{"compound": "GaIn2AsSb2", "space_group": "P3m1", "system": "under 6 GPa", "method": "RPBE", "V/N [Å³ per atom]": 29.5}
{"compound": "NiLaC2", "space_group": "Amm2", "method": "MACE-MPA-0 (machine-learned potential)", "V/N [Å³ per atom]": 13.9}
{"compound": "GaPb2BiO6", "space_group": "Fm-3m", "method": "SevenNet-l3i5 (machine-learned potential)", "remark": "without LO-TO splitting", "highest-frequency Γ mode without LO–TO splitting [1/cm]": 694}
{"compound": "layered α-AlLiO2", "system": "(0001) biaxial strain, ε = +0.75%", "method": "MACE-MPA-0 (machine-learned potential)", "V/N [Å³ per atom]": 8.4, "experiment": "unstrained AlLiO2 (P41212): volume = 10.43 Å³/atom (345 K, diffraction)"}
{"compound": "ZnSnS2", "space_group": "P-6m2", "method": "r2SCAN+rVV10+SOC", "V/N [Å³ per atom]": 27.2}
{"compound": "GaIn2S3", "space_group": "Immm", "system": "(001) biaxial strain, ε = -1.5%", "method": "DFT-PBE", "V/N [Å³ per atom]": 21.5}
{"compound": "Sn4Cu4PdAu3", "space_group": "Amm2", "method": "revPBE", "average DOS within approximately ±0.4 eV of the Fermi level [states/eV per atom]": 0.300}
{"compound": "1T-MoTe2", "system": "under 1 GPa", "method": "PET-MAD-S 1.6 (machine-learned potential)", "remark": "doubtful: it includes the strain energy of another functional's geometry", "relative enthalpy ΔH (vs. trigonal-prismatic 2H) [meV/atom]": 181.9}